First-principles data

DFT (PBEsol) predicts that Cs3K9Zn2Se8 (Cm) (remark: doubtful: it includes the strain energy of another functional's geometry) has an energy of mixing from K6ZnSe4 and Cs6ZnSe4 in the P63mc structure of 14.83 meV/atom.
DFT (PBEsol) gives Ti replacing Ga (TiGa) (6-fold site) in inverse spinel magnesium gallate (Imma, no. 74) (1 of 8 replaced) (remark: doubtful: the moment doesn't fit the electron count, so bands are partly filled on this k-mesh) a net spin moment of the cell of 0.737 μB and a largest spin moment on one atom of 0.626 μB.
DFT (PBE) gives the (001) surface plane of orthorhombic calcium magnesium silicide (Pnma, no. 62) (slab thickness = 12.4 Å) (remark: doubtful: it includes the strain energy of another functional's geometry) a surface energy of 0.89 J/m2.
DFT (PBEsol) predicts that Si replacing P (SiP) in γ-Ca3O8P2 (25% Si-doped) has a net spin moment of the cell of 1 μB and a largest spin moment on one atom of 0.213 μB.
rSCAN predicts that a 2D form of Bi2Sb4Se4Te5 (remark: doubtful) has an electron affinity of 4.74 eV.
DFT (PBE) gives hexagonal CrMo3N4 (P-6m2, no. 187) (remark: doubtful) an elastic constant C33 of 765.7 GPa, an elastic constant C44 of 199.3 GPa, a Poisson's ratio (Hill average) of 0.248, a longitudinal speed of sound in a polycrystal of 8.546 km/s, a transverse speed of sound in a polycrystal of 4.947 km/s and an elastic Debye temperature of 768.9 K.
DFT (PBE) predicts that cubic Cu4OSe (P-43m, no. 215) has a mean electron mass of 0.51 m_e.
r2SCAN meta-GGA predicts that Ti2ZrTaGe4Si4 (C222) has a mean distance from Zr to its 10 nearest neighbours of 2.804 Å.
r²SCAN+rVV10 predicts that rhombohedral BiFeLaO6Sc (R3, no. 146) (remark: not the ground state; doubtful) has a mean electron mass of 2.71 m_e.
DFT (PBEsol) predicts that AlB2Fe2 MAB phase has a lattice constant a of 2.901 Å, a lattice constant b of 11.01 Å, a lattice constant c of 2.813 Å, a density of 5.928 g/cm³, a mean distance to the nearest neighbour of 2.001 Å and a shortest distance between two atoms of 1.744 Å. As measured, AlB2Fe2 (Cmmm) has a = 2.926, b = 11.028, c = 2.866 Å (powder X-ray diffraction, on the paper's own axes).
DFT-LDA predicts that In replacing Si (InSi) in C54 titanium disilicide (+2.4% biaxial strain in the (001) plane, 1/24 doping) (remark: doubtful: it includes the strain energy of another functional's geometry) has a substitution energy of 1.23 eV.
r²SCAN+D4 predicts that a (100)-oriented film of barium monosilicide (approx. thickness 7 Å, La instead of the outermost Ba) has a density of states within about 0.2 eV of the Fermi level of 1.053 states/eV per atom.
PBEsol+D3(BJ) gives monoclinic ordered GaTe0.25Se0.25S0.5 (Cm, no. 8) a mean electron mass of 0.17 m_e.
DFT (PBEsol) predicts that Cd replacing Al (CdAl) (site 1 of 2) in monoclinic ordered AlTa0.5Nb0.5O4 (Cm, no. 8) (1 of 6 replaced) has a substitution energy of 7.58 eV.
PET-OMat-S (machine-learned potential) predicts that SnGeSi4N8 (Pm) has a bulk modulus of 185 GPa.
DFT (PBEsol) gives the (110) surface plane of alpha-copper indium diselenide (slab thickness = 6.1 Å) a mean distance to the nearest neighbour of 2.405 Å, a distance between the film's outermost nuclei of 4.508 Å and a shortest distance between two atoms of 2.328 Å.
HSE06 hybrid DFT predicts that the (001) surface plane of θ-alumina (C2/m, no. 12) (slab thickness = 10.9 Å) has an ionization energy of 7.77 eV.
PBE0 gives P substituting for Se (site 1 of 4) in SnPtS2Se2 (P3m1) (1 in 12) (remark: doubtful: the moment doesn't fit the electron count, so bands are partly filled on this k-mesh) a net spin moment of the cell of 0.500 μB and a largest spin moment on one atom of 0.121 μB.
DFT (PBE) gives Al replacing Ge (AlGe) (4-fold site) in spinel germanium nitride (1 of 12 replaced) a calculated widest gap near the Fermi level of 2.122 eV and a calculated gap between filled and empty levels of 0.000 eV.
DFT (PBE) predicts that the (010) surface plane of orthorhombic As3Ga2In (Imm2, no. 44) (slab thickness = 18.7 Å) has an ionization energy of 4.87 eV.
r2SCAN meta-GGA predicts that Zn replacing In (ZnIn) (site 1 of 2) in trigonal ordered In0.5Ga0.25Al0.25Sb (P3m1, no. 156) (-2.4% biaxial strain in the (0001) plane (indexed on the ordered cell), 1 in 8) has a calculated gap between filled and empty levels of 0.000 eV.
DFT (PBE) predicts that the (100) surface of FeCoPd (I4mm) (4.3 Å film) has a surface energy of 1.83 J/m2.
DFT-LDA gives the (11-20) surface plane of rhombohedral GaMgO4Sc (R3m, no. 160) (slab thickness = 4.9 Å) an ionization energy of 5.89 eV.
MACE-MPA-0 (machine-learned potential) gives Ba replacing La (BaLa) in tetragonal Ge2LaPd2 (I4/mmm, no. 139) (1 of 5 replaced) a substitution energy of 1.23 eV.